Compound, Space group, System, Method, Computed band gap [eV], experimental value
C₅Ge₃, Cm, at p = 1.5 GPa, TASK, 0.2, -
erbium orthoniobate (ErNbO₄), Cmmm, -, PBE0, 4.6, -
tetragonal barium dioxide, -, +1.5% strain applied along the [110] axis, HSE06@PBE, 3.9, -
HfZrVSe₆ (hafnium zirconium vanadium selenide), -, 2D form, hybrid DFT (HSE06), 0.0, -
In₂O₇SiSn, Cm, -, HSE06@PBE, 3.7, -
HgSeTe₂Zn₂, P3m1, -, rSCAN, 0.5, -
WVO₄ (tungsten vanadium oxide), Pmn2₁, under biaxial strain of +1.5% in the (010) plane, rSCAN, 0.0, -
CeLaCo₂Si₂ (cerium lanthanum cobalt silicide), P4mm, under biaxial strain of +1% in the (001) plane, DFT (PBEsol), 0.0, -
BaSrTi2O6, P4/mmm, +1.5% biaxial strain in the (001) plane, DFT (r2SCAN), 2.1, "Ba0.5Sr0.5TiO3 (alloy, Pm-3m): optical gap 3.2 eV (film, spin-coated at 8000 rpm on Si(100), annealed 850 C, reflectance Tauc plot)"
Sr₂SnTiO₆ (strontium tin titanium oxide), I4/m, -, mBJ, 3.9, -
gray antimony (Sb), -, -1.2% strain applied along the [0001] axis, DFT (PBE), 0.0, unstrained Sb (amorphous): band gap 0.1 eV
sulfur diiodide (SI₂), P4₂/mnm, -, rev-vdW-DF2, 0.8, -
palladium(II) selenite (PdSeO₃), -, 2D form, DFT-LDA, 1.2, -
1T-platinum(IV) sulfide, -, at the lattice parameters of PtSe₂, hybrid DFT (HSE06), 0.7, "unstrained PtS2 (P-3m1): band gap 0.7 eV (powder, quoted from Hulliger)"
Pb₃SeSn₂Te₄, Cm, -, HSE06@PBE, 0.5, -
half-Heusler PdSnZr, -, under biaxial strain of +1.5% in the (111) plane, hybrid DFT (HSE06), 0.5, -